Simulation summary

formula; space group; system; method; remark; result; observed
ilmenite-type zinc metastannate; No. 148; (101̄1) face, film 8.8 angstroms in thickness; DFT-PBE; -; surface energy 1.45 J/m^2; -
platinum ditelluride (PtTe₂); -; (10-10) film, thickness of about 14 Å, with substitution of the outermost Te by S; DFT (LDA); -; E_vac − EF 5.78 eV; -
CoNi₃Si₈; No. 65; neutral nitrogen at an interstitial site, 24 atoms/cell; DFT (r2SCAN); -; DOS near EF (about ±0.4 eV) 0.167 states/eV per atom; -
silver(I) iodide (AgI); No. 225; -; vdW-DF2; -; volume per atom 32.9 Å3/atom; AgI (P6mm): volume 34.45 Å³/atom (diffraction)
Zr3Ge3N8; C2; Al substituting for Ge (site 2 of 2), 1 in 6; DFT (r2SCAN); -; "total magnetization of the cell 1 Bohr magnetons; largest on-site spin moment 0.135 Bohr magnetons"; -
InGa₃N₄; No. 156; -; DFT (LDA); -; "theoretical largest eigenvalue gap in the neighborhood of the Fermi level 0.821 eV; theoretical HOMO-LUMO energy gap ΔEHL 0.821 eV"; In0.25Ga0.75N (alloy, wurtzite, P63mc): band gap 2.71 eV (film, spectroscopic ellipsometry)
TaWSe2Te2; P3m1; S substituting for Te (next to 3 Ta), 1 in 8; r2SCAN+D3(BJ); -; "length of lattice vector a 3.472 angstrom; unit cell dimension c 13.49 angstrom; ⟨dNN⟩ (dopant site, 3-fold coordination) 2.432 angstrom; per-atom volume change ΔV/V0 -1.444 %"; -
phenacite-type germanium(IV) nitride; -; (0001) face, film 4.7 angstroms in thickness; PBE0@PBE; -; theoretical electronic band gap 1.97 eV; -
GeBiSbSe4; R3m; sheet, 1 layer; DFT (LDA); doubtful; ionisation energy 5.02 eV; -
Si₉Ge₃N₁₆; No. 1; -; DFT-PBE; -; me* 0.53 m_e; -
InGaAl₂N₄; No. 8; silicon on the aluminum site (site 2 of 4), 1 in every 8 substituted; DFT (r2SCAN); -; "length of lattice vector a 11.92 angstrom; b lattice parameter 3.213 angstrom; unit cell dimension c 11.24 angstrom; ⟨dNN⟩ (dopant site, 4-fold coordination) 1.799 angstrom; per-atom volume change ΔV/V0 0.257 %"; -
Mg₅ZnO₆; No. 12; neutral vacant oxygen site (next to 4 Mg and 2 Zn), 24 atoms/cell; PBE0; -; "theoretical largest eigenvalue gap in the neighborhood of the Fermi level 4.091 eV; theoretical HOMO-LUMO energy gap ΔEHL 4.091 eV"; -
Cd₂TiSnO₆; No. 146; -; BLYP; -; formation enthalpy -2.01 eV per atom; -
Pt₂Ga₃; -; (0001) film, thickness of about 10 Å, with substitution of the outermost Ga by In; DFT-PBEsol; -; DOS near EF (about ±0.2 eV) 0.344 states/eV per atom; -
Ga₄ScAl₃P₈; No. 42; -; DFT-PBEsol; -; volume per atom 20.9 Å3/atom; -
fluorite-type PtAl2; Fm-3m; (110) surface, 6.3 Å film; PW91; -; E_vac − EF 4.57 eV; -